{"formula": "NiCu4", "sg": "C2/m", "case": "(001) surface, 5.4 Å film", "xc": "DFT-PBE", "calculated bandgap [eV]": 0.00, "observed": "bulk Cu0.8Ni0.2 (alloy): band gap = 0 eV (metallic, no gap)"}
{"formula": "tetragonal lanthanum vanadate (110) surface", "sg": "I41/amd", "case": "thickness t = 10.5 Å", "xc": "DFT-HSE06", "calculated bandgap [eV]": 4.37, "observed": "bulk LaVO4 (monoclinic monazite, P21/c): band gap = 3.5 eV (powder)"}
{"formula": "Sn2SSe", "sg": "Pmc21", "case": "sheet, 1-layer slab", "xc": "HSE06@PBE", "calculated bandgap [eV]": 1.65}
{"formula": "BaSrO4", "sg": "Pmn21", "case": "(100) surface, 10.1 Å film", "xc": "HSE06@PBE", "calculated bandgap [eV]": 3.95}
{"formula": "GeSi3 (100) surface", "sg": "Pmn21", "case": "7.8 Å slab, dangling bonds saturated with H", "xc": "HSE06@PBE", "calculated bandgap [eV]": 2.37}
{"formula": "indium (10-10) surface", "sg": "P63/mmc", "case": "thickness t = 8.6 Å", "xc": "PBE+rVV10L", "calculated bandgap [eV]": 0.00, "observed": "bulk In (I4/mmm): band gap = 0 eV (a metal, no gap)"}
{"formula": "Sc2GeHfO7 (010) surface", "sg": "Cm", "case": "thickness t = 13.2 Å", "xc": "HSEsol", "calculated bandgap [eV]": 5.55}
{"formula": "VReSe4", "case": "sheet", "xc": "DFT-HSE06", "calculated bandgap [eV]": 1.49}
{"formula": "GeSb2SeTe3", "case": "sheet", "xc": "revTPSS", "calculated bandgap [eV]": 0.23}
{"formula": "TaNb3O10", "sg": "Pm", "xc": "DFT-HSE06", "calculated bandgap [eV]": 3.50}
{"formula": "GaAl3S6 (010) surface", "sg": "Cm", "case": "thickness t = 3.6 Å", "xc": "HSE06@PBE", "calculated bandgap [eV]": 2.71}
{"formula": "YLuSc2O6", "sg": "R3", "xc": "LAK", "calculated bandgap [eV]": 4.86}
{"formula": "In2GaP2Sb (11-20) surface", "sg": "P3m1", "case": "thickness t = 6.4 Å", "xc": "DFT-PBEsol", "calculated bandgap [eV]": 0.49}
{"formula": "Mo2S3Se", "sg": "Cm", "case": "sheet, N = 2 layers", "xc": "r²SCAN+D3(BJ)", "calculated bandgap [eV]": 1.09, "observed": "Mo2S3Se (alloy, P63/mmc): optical gap = 1.79 eV (1 layer, photoluminescence)"}
{"formula": "In3Al2As5", "sg": "R3m", "xc": "DFT-PBEsol", "calculated bandgap [eV]": 0.20}
{"formula": "K2NiF6", "sg": "Fm-3m", "xc": "DFT-PBE", "calculated bandgap [eV]": 1.73}
{"formula": "BaCoMnGe2", "sg": "Fdd2", "case": "(010) surface, 8.0 Å film", "xc": "DFT-PBE", "remark": "doubtful", "calculated bandgap [eV]": 0.00}
{"formula": "Ga2TeSe", "sg": "P-3m1", "xc": "vdW-DF-cx", "calculated bandgap [eV]": 0.39, "observed": "GaTe0.5Se0.5 (alloy, monoclinic, C2/m): band gap = 1.8 eV (nanostructure, photoluminescence)"}
{"formula": "Ag3AsO4", "sg": "P-43n", "xc": "revTPSS", "calculated bandgap [eV]": 0.00, "observed": "optical gap = 1.55 eV (from a Tauc plot for direct transitions, at an unstated temperature, by diffuse reflectance, on a powder)"}
{"formula": "CsGaS2-mC16 (001) surface", "case": "thickness t = 8.3 Å", "xc": "DFT-HSE06", "calculated bandgap [eV]": 3.61}
{"formula": "gallium antimonide", "case": "(110) film, slab thickness of about 9 Å", "xc": "HSE06@PBE", "calculated bandgap [eV]": 0.95}
{"formula": "Ga5BiAl2O12", "sg": "R3", "xc": "DFT-r2SCAN", "calculated bandgap [eV]": 2.73}
{"formula": "A-lanthanum oxide (0001) surface", "case": "thickness t = 12.4 Å", "xc": "DFT-PBE", "calculated bandgap [eV]": 4.02, "observed": "bulk La2O3 (P-3m1): band gap = 5.4 eV (single crystal, optical absorption edge)"}
{"formula": "monoclinic gallium oxide (100) surface", "case": "thickness t = 18.2 Å", "xc": "DFT-PBE", "calculated bandgap [eV]": 2.01, "observed": "bulk Ga2O3 (β, C2/m): optical gap = 4.7 eV (single crystal, (100) face, UV transmission)"}